r2SCAN run on In2AlAsSb2 (P3m1), +2% biaxial strain in the (0001) plane finished: lattice constant a = 4.526 Å, lattice constant c = 21.55 Å, density = 4.996 g/cm³, mean distance to the nearest neighbour = 2.685 Å, shortest distance from In to its first shell of neighbours = 2.655 Å, longest distance from In to its first shell of neighbours = 2.842 Å
PBEsol run on Y2InCu3O6 (#12), under 8 GPa pressure finished: lowest optical phonon at the zone centre (negative if imaginary) = -65.08 cm⁻¹, mean electronic relative permittivity = 5.321, long-wavelength refractive index (mean over directions) = 2.307
TASK run on B2PAs (#115), +4.5% [100]/[001] shear strain finished: calculated smallest direct gap = 1.456 eV
GFN1-xTB (tight binding) run on GaAl3As3Sb (#156) finished: volume = 23.2 Å³/atom
SevenNet-l3i5 (machine-learned potential) run on LaZrPt2Ge2 (#164) finished: elastic constant C44 = 28.21 GPa, Poisson's ratio (Hill average) = 0.378, longitudinal speed of sound in a polycrystal = 3.882 km/s, transverse speed of sound in a polycrystal = 1.721 km/s, elastic Debye temperature = 211.5 K
SevenNet-l3i5 (machine-learned potential) run on V2Si (I4/mcm) (remark: without LO-TO splitting) finished: highest zone-center phonon = 454 cm-1
PBEsol run on C15 ZrCr2 (#227) finished: volume = 14.6 Å³/atom [observed: volume = 15.65 Å³/atom (diffraction)]
SevenNet-l3i5 (machine-learned potential) run on NbWMo4 (Cmm2) (remark: without LO-TO splitting) finished: highest zone-center phonon = 226 cm-1
PET-OMat-S (machine-learned potential) run on TiMoGeC3 (#156) finished: bulk modulus = 162 GPa
HSE06 run on Mo3Ir (Pm-3n), -2% uniaxial strain along [111] (remark: without LO-TO splitting) finished: highest zone-center phonon = 222 cm-1
PBEsol run on MoW2Mn6Pt3 (C2/m) finished: density of states within about 0.4 eV of the Fermi level = 0.889 states/eV per atom, spin polarisation near the Fermi level = -23.28 %, shear modulus (Hill average) = 152.2 GPa, Young's modulus (Hill average) = 386.5 GPa, highest zone-centre vibration of the computed cell = 269.8 cm⁻¹, largest spin moment on one atom = 1.154 μB
PET-MAD-S 1.6 (machine-learned potential) run on HfTi3N2 (Imma) finished: formation energy = -1.43 eV/atom
PBEsol run on HfRh2Zn (#225) finished: volume = 14.9 Å³/atom
PBEsol run on CoPd7 (I4/mmm) finished: magnetic moment = 0.54 μB/atom
r2SCAN+D4 run on HgZn3S3Te (R3m) finished: volume = 22.7 Å³/atom
r2SCAN50 run on beta-gallium(II) sulfide, uniaxial strain ε = -1.5% along [0001] finished: calculated smallest direct gap = 5.148 eV [observed: unstrained GaS (P63/mmc): smallest direct gap = 2.79 eV (powder, diffuse reflectance)]
PBEsol+SOC run on Sr2CoZnO2Se2 (#156) (remark: not the ground state) finished: largest spin moment on one atom = 2.307 μB, largest orbital moment on one atom, in size = 0.160 μB
r2SCAN run on La2LiCuSi2 (#187) finished: density of states within about 0.2 eV of the Fermi level = 0.147 states/eV per atom
HSE06 run on Sc6AgAuIn4 (I4/mmm) finished: density of states within about 0.4 eV of the Fermi level = 0.523 states/eV per atom
rigid-ion Morse (force field) run on manganese metasilicate (#148), (0001) biaxial strain, ε = +1.6% (remark: without LO-TO splitting) finished: highest zone-center phonon = 889 cm-1
B3LYP run on PbFe2I6 (#12) finished: magnetic moment = 0.89 μB/atom
PET-MAD-S 1.6+D3(BJ) (machine-learned potential) run on strontium aluminate (#227) finished: lowest optical phonon at the zone centre (negative if imaginary) = 140.4 cm⁻¹
rVV10 run on GeSb2Se4 (R-3m), at 0.5 GPa finished: volume = 26.6 Å³/atom
HSE06 run on KInS (#11) finished: mean distance from the In site to its 3 nearest neighbours = 2.810 Å
PBEsol+DMFT run on TiNbB4 (#47), superlattice, 1/1 stacking finished: largest lasting moment of a d shell in the paramagnet = 0.066 μB, largest instantaneous moment of a d shell = 1.673 μB, mass enhancement of the quasiparticles = 1.077
LDA run on Ca4PBiBr2 (P2/m) (remark: doubtful: it includes the strain energy of another functional's geometry) finished: formation energy = -1.54 eV/atom
TASK run on Cd3HgS3Te (#160) finished: hole mass (harmonic mean over directions) = 0.356 m_e
PBEsol run on TiMnCoSn (F-43m), +1.5% biaxial strain in the (001) plane (remark: without LO-TO splitting) finished: highest zone-center phonon = 265 cm-1
PBEsol run on ordered Mg0.5Cd0.5O (#59) finished: long-wavelength refractive index (mean over directions) = 2.198
SCAN run on HfRhNiZn (#119) finished: volume = 14.1 Å³/atom
PBEsol run on cadmium gallium selenide (#111) finished: volume = 25.3 Å³/atom [observed: CdGa2Se4 (I-4): volume = 25.28 Å³/atom (diffraction)]
HSE06 run on CuHg2BSe2S2 (#31) finished: calculated band gap = 1.23 eV